Calculated properties

compound  space group  case  functional  remark  result  expt.
Cs6OS2  P-3m1  -  PBEsol  -  bulk modulus 19 GPa  -
MnVCo6Si4  C2/m  -  SevenNet-0 (machine-learned potential)  doubtful: it relaxed to a cell whose proportions differ from the given one's by over 8%; without LO-TO splitting  top optical phonon 362 cm-1  -
HfSnO4  Cmmm  +1% biaxial strain parallel to (001)  HLE17  -  computed band gap 2.70 eV  -
CuSeO3  P-1  at 8 GPa  PBEsol+SOC  not the ground state  net moment 0.20 μB/atom  CuSeO3 (Pnma) at ambient pressure: saturation moment per atom 0.14 μB (powder, magnetometry)
Ge2SiC  P-4m2  at 12 GPa  GFN1-xTB (tight binding)  -  density of states within about 0.2 eV of the Fermi level 0.092 states/eV per atom  -
TaTi2N3  P31m  -  PET-OMAD-S (machine-learned potential)  -  bulk modulus 215 GPa  -
Hf2Sn  I4/mcm  -  MACE-MPA-0 (machine-learned potential)  -  elastic constant C44 59.75 GPa; Poisson's ratio (Hill average) 0.315; longitudinal speed of sound in a polycrystal 3.891 km/s; transverse speed of sound in a polycrystal 2.022 km/s; elastic Debye temperature 240.7 K  -
Sc2CdSi2  P4/mbm  -  LDA (VWN)  -  density of states within about 0.2 eV of the Fermi level 0.373 states/eV per atom  -